First-principles data

We ran PBEsol on rammelsbergite (NiAs$_2$) (space group Pnnm, no. 58) (+2.4% strain applied along the [010] axis) and found that its density of states within about 0.2 eV of the Fermi level is 0.417 states/eV per atom, its energy relative to the unstrained cell is 6.297 meV/atom and its uniaxial stress, positive in tension is 5.135 GPa.

When NbTi$_2$C$_2$Si (space group P-6m2, no. 187) is calculated with LAK (remark: doubtful: the average over energy may be far from the value at the Fermi level itself, and can even change the other way), the density of states within about 0.4 eV of the Fermi level is 0.362 states/eV per atom.

When a free-standing 2D crystal of TaS$_2$ (strained +1% along both in-plane axes) is calculated with PBE, the density of states within about 0.2 eV of the Fermi level is 0.778 states/eV per atom, the energy relative to the unstrained cell is 3.121 meV/atom and the mean in-plane stress, positive in tension is 1.507 N/m.

We ran PBEsol on PbZrO$_3$ (space group Amm2, no. 38) (biaxially strained by -1.5% in the (100) plane) (remark: without LO-TO splitting) and found that its highest zone-center phonon is 590 cm⁻¹.

We ran WC on Nb$_2$CN (space group P4/mmm, no. 123) and found that its density of states within about 0.2 eV of the Fermi level is 0.429 states/eV per atom and its mean Fermi velocity is 8.130 10⁵ m/s.

We ran PBEsol on Cd$_2$AgSn$_2$ (space group I4$_1$/amd, no. 141) and found that its formation energy is 0.05 eV per atom.

When Y3ScO6 (space group R3) is calculated with PBE0, the calculated smallest direct gap is 6.908 eV.

We ran PBEsol on PtCoSi$_2$ (space group Pmn2$_1$, no. 31) and found that its density of states within about 0.2 eV of the Fermi level is 0.210 states/eV per atom.

We ran PBEsol on ordered CsPbCl$_{1.5}$Br$_{1.5}$ (space group P-4m2, no. 115) and found that its electron effective mass is 0.22 electron masses.

When Cu2ZnSnS4 (space group I-4) (+3% biaxial strain in the (001) plane) is calculated with PET-OMat-S (machine-learned potential), the volume is 20.8 Å³ per atom. When unstrained Cu2ZnSnS4 (I-4) is measured, the volume is 20.02 Å³/atom (293 K, diffraction).

When vacancy-ordered double perovskite Cs$_2$TiCl$_6$ (sheared by +2.25% between the [110] and [001] axes) is calculated with PBE, the calculated band gap is 2.27 eV. When Cs2TiCl6 (Fm-3m) is measured, the optical gap is 2.54 eV (film, optical absorption onset).

We ran LDA on Mn$_2$NiGaN (space group P4/mmm, no. 123) (sheared by +1.8% between the [001] and [100] axes) and found that its magnetic moment is 0.58 μB per atom.